First-principles data

K2NaInAs2 (Ibam) | r²SCAN | electronic permittivity by r2SCAN 6.56
BaSrZn (I4mm, tetragonal), wavelength: 633, thickness: 10 | GGA-PBE | least plasma energy over polarisations 3.21 eV | reflectance at 633 nm 68 % | plasmonic quality −ε1/ε2 at 633 nm 1.14 | lightness L* 81 | redness a* 6 | yellowness b* 4
LiTaO$_3$ (Pnna, orthorhombic) | HSE | calculated least direct gap 4.72 eV; vs expt.: LiTaO3 (R3c): smallest direct gap 4.9 eV (298 K)
Ti$_3$AsSe$_3$ (P6$_3$/m, hexagonal) | r²SCAN | volume 22.0 Å³/atom
Li$_2$B$_2$Se$_5$ (C2/c, monoclinic), temperature: 300 | Boltzmann equation in PET-MAD, on a structure that the potential relaxed and DFT didn't | mean lattice thermal conductivity at 300 K by the Boltzmann equation in a learned potential 4.28 W/(m K) | lattice thermal conductivity in its best direction at 300 K by the Boltzmann equation in a learned potential 4.84 W/(m K) | lattice thermal conductivity in its worst direction at 300 K by the Boltzmann equation in a learned potential 3.81 W/(m K) | ratio of the best direction's lattice thermal conductivity to the worst's at 300 K by the Boltzmann equation in a learned potential 1.27 | mean lattice thermal conductivity with one isotope of each element at 300 K by the Boltzmann equation in a learned potential 4.39 W/(m K) | mean width of the phonons, as a share of their frequency, at 300 K by the Boltzmann equation in a learned potential 2.5 %
RbHSe (P2$_1$/m, monoclinic) | DD-r²SCANH with spin-orbit coupling | excess of the least direct gap over the band gap by DD-r2SCANH 0.00 eV
LiCuTi2O3 (P4/mmm), wavelength: 633, thickness: 10 | r²SCAN | redness a* -9 | yellowness b* -1 | chroma C* 9 | share of sunlight that a flat surface absorbs 51 % | transmittance of daylight through a film 10 nm thick 40 % | width of the hyperbolic range of photon energy 0.00 eV
CaMg$_5$Sb$_4$ (I-4m2, tetragonal) | r²SCAN, of the electrons alone | birefringence 0.144 | refractive index 3.139
NaTl$_4$ (C2/m, monoclinic) | r²SCAN | density 9.55 g/cm³ | cohesive energy 1.95 eV/atom | states at Fermi level 0.441 per eV per atom
scheelite HfGeO$_4$ | a calculation of effective masses (r²SCAN on HSE06's structure, without spin-orbit coupling) | hole mass in the lightest direction 2.27 mₑ | hole mass in the heaviest direction 29.31 mₑ | holes' distance to the next band at their edge 0.00 eV | electrons' least distance to the next band, among the states near their edge 0.61 eV | holes' least distance to the next band, among the states near their edge 0.00 eV
AlSnSbO$_6$ (P312, trigonal) | HSE | volume 10.6 Å³/atom
MgPdI$_6$ (P312, trigonal) | HSE | calculated least direct gap 1.21 eV
BaScPt$_2$Bi$_2$ (P3m1, trigonal) | r²SCAN+rVV10 | net magnetic moment 0.00 μB/atom
Zn4Be3Si3O12S (P-43n) | r²SCAN | density 3.73 g/cm³ | energy above competing phases -27 meV/atom | cohesive energy 5.49 eV/atom; vs expt.: density 3.64 g/cm³ (genthelvite, calculated from X-ray cell)
Y$_3$ThIrBr$_5$ (Cm, monoclinic) | r²SCAN+rVV10 | spin polarisation of the current, negative for the minority spin 0.0 % | root-mean-square Fermi velocity 1.92 10⁵ m/s | lowest plasma frequency of any direction 0.35 eV | resistivity times mean free path 60.8 10⁻¹⁶ Ω m² | resistivity times mean free path, along the best axis 23.1 10⁻¹⁶ Ω m² | resistivity times mean free path, along the worst axis 547.8 10⁻¹⁶ Ω m²
Li$_2$LaIn (Fm-3m, cubic) | r²SCAN | net magnetic moment 0.00 μB/atom
Zr$_2$Nb$_5$Zn (P4mm, tetragonal) | r²SCAN | net magnetic moment 0.00 μB/atom
CuZnAl (P-62m, hexagonal) | GGA-PBE | net magnetic moment 0.00 μB/atom
CaNb$_2$O$_6$ (P-3, trigonal) | HSE | formation energy -2.94 eV/atom; vs expt.: CaNb2O6 (Pbcn): formation enthalpy -2675.2 kJ/mol (298 K)
TiAuAl (P-6m2, hexagonal) | r²SCAN | density 9.08 g/cm³ | energy above competing phases 50 meV/atom | cohesive energy 4.39 eV/atom | states at Fermi level 0.66 per eV per atom
NaInTe$_2$ (Pna2$_1$, orthorhombic) | r²SCAN+rVV10 | volume 37.9 Å³/atom; vs expt.: NaInTe2 (I4/mcm): volume 31.53 Å³/atom (diffraction)
Sr$_2$Nb$_2$O$_7$ (Ima2, orthorhombic) | r²SCAN (remark: without LO-TO splitting) | highest zone-center phonon frequency 867 cm-1; vs expt.: Sr2Nb2O7 (Cmc21): highest zone-centre phonon 864.9 cm⁻¹ (300 K, Raman scattering)
Tl$_2$Cu$_2$HfS$_4$ (C2/m, monoclinic), temperature: 300 | r²SCAN | share of the heat-carrying phonons' scattering that is by four-phonon collisions at 300 K by the Boltzmann equation in r2SCAN 26 % | free path beyond which half of the heat is carried at 300 K by the Boltzmann equation in r2SCAN 4.5 nm
SrHgO2 (R-3m) | r²SCAN+rVV10, averaged at 300 K | mean hole mass 1.63 mₑ